When monoclinic Zr₂HfO₆ in No. 5 (uniaxial strain ∥ [100]: +2.4%) is calculated with PET-OMat-S (machine-learned potential), the cell volume per atom is 25 Å³/atom. When rhombohedral In₂SbCl in No. 166 (at a pressure of 2 GPa) is calculated with PET-OMAD-S (machine-learned potential), the cell volume per atom is 26 Å³/atom. When trigonal Ag₂BaS₂ in No. 164 is calculated with AM05, the cell volume per atom is 23 Å³/atom. In experiments on it, the volume is 23.97 Å³/atom (diffraction). When cinnabar-type HgSe in No. 152 is calculated with SCAN, the cell volume per atom is 28 Å³/atom. As measured, HgSe (F-43m) has a volume of 28.15 Å³/atom (diffraction). We ran PBE+U on FeNiO2F2 in Pc and found that its cell volume per atom is 11 Å³/atom. When monoclinic ordered Sn₀.₁₂₅Si₀.₈₇₅C in No. 8 (biaxial ε∥ = -1%, (001) plane) is calculated with PBEsol, the cell volume per atom is 11 Å³/atom. We ran PBE on monoclinic ordered Ge₀.₆₂₅Si₀.₃₇₅ in No. 8 and found that its cell volume per atom is 22 Å³/atom. When cubic ordered Cd₀.₅Mg₀.₅V₂O₄ in No. 216 is calculated with LDA, the cell volume per atom is 10 Å³/atom. We ran PBEsol on cubic ZrLu₃S₄ in No. 221 and found that its cell volume per atom is 18 Å³/atom. When TiWCN in R3m (at 3 GPa) is calculated with WC, the cell volume per atom is 10 Å³/atom. We ran PBEsol on trigonal ordered In₀.₅Ga₀.₂₅Al₀.₂₅N in No. 156 (ordering with P3m1 symmetry, 40% of pairs unlike) and found that its cell volume per atom is 13 Å³/atom. When monoclinic ordered SnSe₁.₂₅S₀.₇₅ in No. 8 (uniaxial strain ∥ [100]: +1%) is calculated with PBE, the cell volume per atom is 27 Å³/atom. When trigonal Re₇Mo₃ in No. 156 (at a pressure of 2.5 GPa) is calculated with SevenNet-l3i5 (machine-learned potential), the cell volume per atom is 15 Å³/atom. We ran PBE on wurtzite SnC (biaxial ε∥ = -0.75%, (0001) plane) and found that its cell volume per atom is 16 Å³/atom. We ran r2SCAN on In2NAs in P-4m2 and found that its cell volume per atom is 21 Å³/atom. We ran LAK on hcp Pt (biaxial ε∥ = +1.5%, (0001) plane) and found that its cell volume per atom is 16 Å³/atom. As measured, unstrained Pt (Fm-3m) has a volume of 15.08 Å³/atom (diffraction). We ran r2SCAN+D3(BJ)-ATM on Bi4O3S3 in C2 and found that its cell volume per atom is 22 Å³/atom. We ran SevenNet-l3i5 (machine-learned potential) on monoclinic Sn₂In₃AuAg₂ in No. 6 and found that its cell volume per atom is 25 Å³/atom. When B2 CoFe in Pm-3m (at 15 GPa) is calculated with EAM (force field), the cell volume per atom is 11 Å³/atom. When CoFe (Pm-3m) at ambient pressure is measured, the volume is 11.66 Å³/atom (diffraction). When orthorhombic FeNi₃ in No. 59 is calculated with SevenNet-l3i5 (machine-learned potential), the cell volume per atom is 11 Å³/atom. Experiment gives FeNi3 (Pm-3m) a volume of 11.14 Å³/atom (diffraction). We ran PBEsol on KCsClI in P4/mmm and found that its cell volume per atom is 45 Å³/atom. We ran PBEsol on tetragonal MgK₂H₄ in No. 139 (biaxial ε∥ = +3.6%, (001) plane) and found that its cell volume per atom is 16 Å³/atom. As measured, unstrained MgK2H4 (I4/mmm) has a volume of 15.82 Å³/atom (diffraction). When triclinic AlMnO₃ in No. 2 (biaxial ε∥ = -1.2%, (001) plane) is calculated with PBE, the cell volume per atom is 9 Å³/atom. When In2PO5 in P-1 (-1.5% biaxial strain in the (001) plane) is calculated with MACE-MPA-0+D3(BJ) (machine-learned potential), the cell volume per atom is 13 Å³/atom. As measured, unstrained In2PO5 (P-1) has a volume of 12.28 Å³/atom (diffraction). We ran PET-MAD-S 1.6 (machine-learned potential) on hexagonal BeMgSe₂ in No. 186 and found that its cell volume per atom is 22 Å³/atom. When hexagonal SnO₂ in No. 194 is calculated with PBEsol, the cell volume per atom is 29 Å³/atom. As measured, SnO2 (P42/mnm) has a volume of 11.91 Å³/atom (diffraction). We ran SevenNet-0 (machine-learned potential) on CdSc2O4 in Fd-3m and found that its cell volume per atom is 13 Å³/atom. When tetragonal Al₅AuW₂ in No. 123 (at a pressure of 5 GPa) is calculated with LDA, the cell volume per atom is 15 Å³/atom. When trigonal ordered Ta₁.₅Nb₀.₅CN in No. 156 (uniaxial strain ∥ [0001]: -1%) is calculated with PBE, the cell volume per atom is 14 Å³/atom. When monoclinic ordered PdNiSi₀.₅Ge₁.₅ in No. 6 (biaxial ε∥ = -1%, (001) plane) is calculated with PBEsol, the cell volume per atom is 14 Å³/atom. We ran optB88-vdW on PdNiZn2 in Pmmm and found that its cell volume per atom is 13 Å³/atom. When tetragonal AlIn₂P₃ in No. 119 is calculated with GFN1-xTB (tight binding), the cell volume per atom is 25 Å³/atom.